Compound, Space group, System, Functional, Remark, Result, experiment
MnRuO3, "R3c, No. 161", ε_biax = +2% in the (0001) plane, RPBE, doubtful, net magnetic moment 0.60 μB per atom, -
AgHF2, R-3m, at 8 GPa, HSE06@PBE, -, calculated smallest direct gap 3.692 eV, -
Cu2GaAlO4, "P2/m, No. 10", -, GGA-PBE, -, mean distance from the Ga site to its 6 nearest neighbours 2.008 Å, -
Tl2Cu2SnS4, "Ibam, No. 72", ε_biax = +2.4% in the (100) plane, GGA-PBEsol, -, volume 22.3 Å³ per atom, "unstrained Tl2Cu2SnS4 (Ibam): volume 22.58 Å³/atom (175 K, diffraction)"
Cu2O, Pn-3m, "+1.5% biaxial strain in the (001) plane, other dimensions held", rigid-ion Morse (force field), -, "energy relative to the unstrained cell 3.790 meV/atom; mean in-plane stress, positive in tension 2.991 GPa", -
Al2GaN3, "P3m1, No. 156", -, CHGNet 0.3.0 (machine-learned potential), -, volume 11.0 Å³ per atom, -
NiAs2O6, "P-31m, No. 162", -, HSE, -, calculated band gap 4.14 eV, -
Sc2Bi2Te3, "R-3m, No. 166", -, PBE+D3(BJ), -, formation energy -0.26 eV per atom, -